compound & space group & method & E_f [eV atom⁻¹] & experimental value \\
\hline
Ba₂(HF)₃(AsF₆)(BF₄)₂F & P6₃/mmc & DFT (r2SCAN) & -2.92 & - \\
BaVO₂(AsO₄) & P2₁/c & DFT (r2SCAN) & -2.39 & - \\
CaCuSF & P4/nmm & DFT (r2SCAN) & -2.29 & - \\
TiRu₃O₈ & Immm & DFT (r2SCAN) & -1.68 & - \\
NaBaScSi₂O₇ & P2₁/m & DFT (r2SCAN) & -3.20 & - \\
MnGaAlSe₄ & I4̄ & r2SCAN+rVV10 & -0.88 & - \\
IrGeP & Pmn21 & DFT (r2SCAN) & -0.54 & - \\
rutile OsO₂ & - & DFT (r2SCAN) & -1.05 & formation enthalpy = -70.4 kcal/mol, or -1.02 eV/atom (298 K) \\
Hg₃CdSe₄ & Pmn2₁ & r2SCAN+rVV10 & -0.35 & - \\
BaNd2BeO5 & P21/c & DFT (r2SCAN) & -3.35 & - \\
Mg₂Ni₉O₁₃ & C2/m & r2SCAN+U & -1.37 & - \\
Cu₃SbSe₄ & I4̄2m & DFT (r2SCAN) & -0.23 & formation enthalpy = -178.6 kJ/mol (powder, 298 K, EMF) \\
Li₅SbO₅ & C2/m & DFT (r2SCAN) & -2.04 & - \\
orthorhombic SrTcO₃ & - & DFT (r2SCAN) & -2.43 & - \\
LaTe3 & Cmcm & r2SCAN+rVV10 & -1.25 & - \\
Cd₂TeS & I4̄2d & r2SCAN+rVV10 & -0.63 & - \\